First-principles data

Within G₀W₀@HSE06, cotunnite-type BaBr₂ (on the r2SCAN+rVV10 structure) is found to have a calculated bandgap of 7.00 eV. half-Heusler TiPtSn was studied in PBE+D3, where its calculated bandgap equals 0.82 eV. Heusler Ru2HfSn (Fm-3m) was studied in RPBE, where its calculated bandgap equals 0.00 eV. Li₂WO₃(TeO₃) (#14) (on the r2SCAN structure) was studied in PBEsol with ACBN0's U's, where its calculated bandgap equals 3.98 eV. Within DD-r²SCANH with spin-orbit coupling, RbPSe₆ (#29) (on the r2SCAN+rVV10 structure) is found to have a calculated bandgap of 2.89 eV. Within HISS, spinel Si₃N₄ (on the r2SCAN structure) is found to have a calculated bandgap of 5.54 eV. Experimentally, it has a band gap of 4.8 eV (cubic spinel, powder, soft X-ray absorption and emission spectroscopy). Ba₃NiTa₂O₉ (#164) was studied in RPBE, where its calculated bandgap equals 1.68 eV. 2H-AlN was studied in r²SCAN-L, where its calculated bandgap equals 4.62 eV. Experimentally, it has a band gap of 6.2 eV (2H, direct). Sr₂SnS₃F₂ (#62) (on the r2SCAN structure) was studied in HISS, where its calculated bandgap equals 3.72 eV. Measurements on Sr2SnS3F2 (orthorhombic) find a band gap of 3.06 eV. BaMn₂Sb₂ (#139) was studied in PBE0, where its calculated bandgap equals 1.45 eV. Measurements on it find a band gap of 0.41 eV (tetragonal ThCr2Si2-type, four-probe electrical resistivity). perovskite PrScO₃ (on the r2SCAN structure) was studied in HISS (remark: 4f levels left out), where its calculated bandgap equals 6.99 eV. In the lab, it shows a band gap of 4.74 eV. La4FeSb2Se10 (Pbcm) (on the r2SCAN+rVV10 structure) was studied in HSE06, where its calculated bandgap equals 1.74 eV.